{"formula": "Hf₃Al₄B₂", "sg": "R32", "xc": "OFR2", "ΔH_f [eV atom⁻¹]": -0.2}
{"formula": "rock salt CsBr", "sg": "Fm3̄m", "experiment": "CsBr (Pm-3m): formation enthalpy = -405.8 kJ/mol (298.15 K, evaluated thermochemical data)", "xc": "RPA@r2SCAN", "ΔH_f [eV atom⁻¹]": -2.1}
{"formula": "ZnAlSbS", "sg": "R3m", "xc": "DFT (LDA)", "remark": "doubtful: it includes the strain energy of another functional's geometry", "ΔH_f [eV atom⁻¹]": -0.4}
{"formula": "Ga₃Al₄P₆As", "sg": "R3m", "xc": "hybrid DFT (HSE06)", "remark": "doubtful: it includes the strain energy of another functional's geometry", "ΔH_f [eV atom⁻¹]": -0.6}
{"formula": "CaGaAlS₄", "sg": "Cmcm", "xc": "DFT (r2SCAN)", "ΔH_f [eV atom⁻¹]": -1.4}
{"formula": "LiSrSb", "sg": "P63/mmc", "xc": "DFT (r2SCAN)", "ΔH_f [eV atom⁻¹]": -1.1}
{"formula": "Ta2MoSi", "sg": "Ama2", "xc": "hybrid DFT (HSE06)", "ΔH_f [eV atom⁻¹]": -0.4}
{"formula": "TiWN₂", "sg": "I4₁/amd", "xc": "MS1", "ΔH_f [eV atom⁻¹]": -0.7}
{"formula": "NaMgHgSb", "sg": "F4̄3m", "xc": "PET-OMAD-S (machine-learned potential)", "ΔH_f [eV atom⁻¹]": -0.3}
{"formula": "KRbMg2Bi2", "sg": "P4mm", "xc": "DFT (LDA)", "ΔH_f [eV atom⁻¹]": -0.6}
{"formula": "PbSiN₂", "sg": "I4̄2d", "xc": "DFT (r2SCAN)", "ΔH_f [eV atom⁻¹]": -0.4}
{"formula": "Rh₅Sn₃", "sg": "Cmmm", "xc": "DFT (r2SCAN)", "ΔH_f [eV atom⁻¹]": -0.4}
{"formula": "LiGaSe2", "sg": "P-4m2", "xc": "BEEF-vdW", "ΔH_f [eV atom⁻¹]": -0.9}
{"formula": "TiCu₂Ag", "sg": "P4mm", "xc": "TM", "remark": "doubtful: it includes the strain energy of another functional's geometry", "ΔH_f [eV atom⁻¹]": 0.1}
{"formula": "HgZnSe2", "sg": "P-4m2", "xc": "DFT (r2SCAN)", "ΔH_f [eV atom⁻¹]": -0.5}
{"formula": "SrPd2Al", "sg": "Pmmn", "xc": "PET-OMat-S (machine-learned potential)", "ΔH_f [eV atom⁻¹]": -0.7}
{"formula": "LaAl₂Si₂", "sg": "P3̄m1", "xc": "r2SCAN-L", "ΔH_f [eV atom⁻¹]": -0.5}
{"formula": "Li3YAs2", "sg": "P-3m1", "xc": "PET-MAD-S 1.6 (machine-learned potential)", "ΔH_f [eV atom⁻¹]": -1.2}
{"formula": "Ru₂AgGa₄", "sg": "I4/mmm", "xc": "PET-OMat-S (machine-learned potential)", "ΔH_f [eV atom⁻¹]": -0.1}
{"formula": "Mg₂YSbO₆", "sg": "R3̄", "xc": "DFT (r2SCAN)", "ΔH_f [eV atom⁻¹]": -2.7}
{"formula": "AgZn₂InSe₄", "sg": "I4̄2m", "xc": "DFT-PBEsol", "ΔH_f [eV atom⁻¹]": -0.5}
{"formula": "WVIr2", "sg": "P4/mmm", "xc": "hybrid DFT (HSE06)", "remark": "doubtful: it includes the strain energy of another functional's geometry", "ΔH_f [eV atom⁻¹]": -0.5}
{"formula": "RbYSSe", "sg": "R3m", "xc": "PET-OMAD-S+D3(BJ) (machine-learned potential)", "ΔH_f [eV atom⁻¹]": -1.9}
{"formula": "Ga₄PAs₃", "sg": "Amm2", "xc": "DFT (r2SCAN)", "ΔH_f [eV atom⁻¹]": -0.5}